In2S2Se (Cc)
functional: GGA-PBEsol
lowest optical phonon at the zone centre (negative if imaginary): 31.62 cm⁻¹

Li2PbGeTe4 (I-42m)
functional: rev-vdW-DF2
hole mass (harmonic mean over directions): 0.382 m_e

Ag2AlBTe3Se (P1)
functional: LDA
remark: doubtful: it includes the strain energy of another functional's geometry
energy of mixing from Ag2AlBSe4 and Ag2AlBTe4 in the I-4 structure: 9.246 meV/atom

Na5LiCl3Br3 (P1)
functional: r²SCAN
remark: doubtful
hole mass (harmonic mean over directions): 2.447 m_e

Ni2B (P6_3/mmc), keeping the Pt2B lattice
functional: PET-OMat-S (machine-learned potential)
remark: without LO-TO splitting
top optical phonon: 440 cm-1

Au6Cu (P4/mmm)
functional: SOGGA
volume: 17 Å³/atom

Ba3La3AlGa2Si3 (C2)
functional: HSEsol
density of states within about 0.4 eV of the Fermi level: 0.450 states/eV per atom

ZrPtCoAl (F-43m)
functional: HSE06
remark: not the ground state; without LO-TO splitting
top optical phonon: 265 cm-1

Ba2CaWO6 (I4/m)
functional: r²SCAN
theoretical band gap: 3.3 eV
expt.: band gap 3.6 eV (powder, diffuse reflectance)

Ta2WMoC4 (Amm2)
functional: r²SCAN
lattice constant a: 2.972 Å
lattice constant b: 5.703 Å
lattice constant c: 10.31 Å
density: 13.10 g/cm³
mean distance to the nearest neighbour: 2.199 Å

HfZrPt4Ni2 (I4/mmm)
functional: HSE06
bulk modulus: 228 GPa

ordered Mg0.2Zn0.8Se (I-4m2), -1.5% equibiaxial strain in (001)
functional: GGA-PBEsol
static permittivity: 10

NiCu2Al (P4/mmm)
functional: HISS
density of states within about 0.2 eV of the Fermi level: 0.292 states/eV per atom
mean Fermi velocity: 9.006 10⁵ m/s

Sc2NiTl (P4/mmm)
functional: MS0
energy of formation: -0.5 eV/atom

YAuIn (P-62m)
functional: AM05
volume: 22 Å³/atom
expt.: volume 22.24 Å³/atom (diffraction)

Ga4Al2Sb3P3 (P3m1)
functional: GGA-PBEsol
volume: 24 Å³/atom

K4Be4AsP3 (Imm2)
functional: r²SCAN
energy of formation: -0.6 eV/atom

cubic TiS2 (Fd-3m)
functional: HSE06
volume: 20 Å³/atom
expt.: TiS2 (C2/m): volume 39.12 Å³/atom (diffraction)

K2TlAsCl6 (R3), +0.8% equibiaxial strain in (11-20)
functional: GGA-PBEsol
volume: 31 Å³/atom

La2Mn2O3Te2 (I4/mmm)
functional: r²SCAN
largest spin moment on one atom: 4.109 μB

Sr3PdAs4 (Immm)
functional: rev-vdW-DF2
volume: 27 Å³/atom

BiIn2SbTe6 (Pm), +3% equibiaxial strain in (001)
functional: r²SCAN+D3(BJ)
longest distance from In to its first shell of neighbours: 3.215 Å
strain normal to the (001) plane: -3.548 %

Zr2Te (P63/mmc)
functional: r²SCAN
volume: 25 Å³/atom

Ca2MgNAs (P4/mmm)
functional: SCAN
theoretical band gap: 0.0 eV